B2 barium telluride by r2SCAN => ρ_calc 5.76 g/cm^3, formation energy ΔEcp relative to the most competing phases 171 meV/atom, cohesive energy per atom 4.10 eV/atom; vs experiment: BaTe (Fm-3m): cohesive energy = 707 kJ/mol (heats of formation); BaTe (phase not stated): density = 5.13 g/cm³ (cubic)
Sc7As9 (I4/mmm) by a learned potential, on a structure that the potential relaxed and DFT didn't => V_MLIP (MLIP-relaxed geometry, not DFT-relaxed) 19.76 Å³/atom, energy of formation ΔEf from a machine-learned interatomic potential at the geometry optimized with that potential rather than DFT -1.223 eV/atom, MLP-predicted formation energy with respect to competing phases for a structure relaxed by the MLP only, without DFT 112 meV/atom
Sr4SiI4 (C2/m, No. 12) by r2SCAN => cell volume per atom 42.2 Å³/atom
K3NbO2(O2)2 (Fmm2, No. 42) by r²SCAN+rVV10 => formation energy per atom -1.91 eV/atom
thallium copper selenide (TlCu3Se2) (P-3m1, No. 164) by HSE06 => calculated smallest direct gap 1.73 eV
nickel hydride (Ni8H) (P-3m1, No. 164) by r2SCAN => formation energy per atom 0.04 eV/atom
TaMn2 intermetallic (Fd-3m, No. 227), no spin by PBE => cell volume per atom 13.1 Å³/atom; vs experiment: TaMn2 (P63/mmc): volume = 13.26 Å³/atom (diffraction)
cesium neodymium zinc telluride (CsNdZnTe3) (Cmcm, No. 63) by r²SCAN+rVV10 => energy liberated on incorporation of O2 7.36 eV per molecule, first-step O2 uptake by mass 0.9 %
cubic hafnium oxide (Fm-3m, No. 225) by HSE06 => calculated energy gap 5.43 eV; vs experiment: HfO2 (monoclinic, P21/c): band gap = 5.7 eV
niobium osmium hydride (Nb3Os5H2) (Cmmm, No. 65) by r2SCAN => magnetic moment 0.00 Bohr magnetons per atom
FeVSiO5 (C2/c, No. 15) by r²SCAN+U => spin polarisation of the current along its most favourable direction 0.0 %, maximum altermagnetic spin splitting 0.00 eV, average altermagnetic spin splitting 0.000 eV, energy of the lowest non-altermagnetic order relative to the lowest altermagnetic order -1.7 meV per magnetic atom
silver titanium fluoride (AgTiF5) (Imma, No. 74) by r2SCAN => ρ_calc 3.45 g/cm^3, formation energy ΔEcp relative to the most competing phases 49 meV/atom, cohesive energy per atom 4.62 eV/atom
iron cobalt hydride (Fe2Co2H) (I4/mmm, No. 139) by r2SCAN => largest atomic magnetic moment 2.87 Bohr magnetons, magnetization 2.28 T, magnitude of the spin polarization at the Fermi level 52 %, E(lowest non-FM order) − E(FM) 209.4 meV per magnetic atom
sodium manganese fluoride (NaMn2F6) (Cmmm, No. 65) by r²SCAN+U => calculated energy gap 0.75 eV
V2OCl6 (C2/m, No. 12), double counting: following, kelvin: 600 by PBEsol+DMFT at 600 K, paramagnetic => PM-phase electronic gap within DMFT 0.5 eV, largest long-lived local moment along one axis in paramagnetic DMFT 1.1 Bohr magnetons, maximum DMFT instantaneous local moment √⟨m_z²⟩ 1.70 Bohr magnetons
GdPd2Al3 (P6/mmm) by PBE => ρ_calc 6.95 g/cm^3, formation energy ΔEcp relative to the most competing phases -27 meV/atom, cohesive energy per atom 4.41 eV/atom, electronic DOS g(EF) 0.44 per eV per atom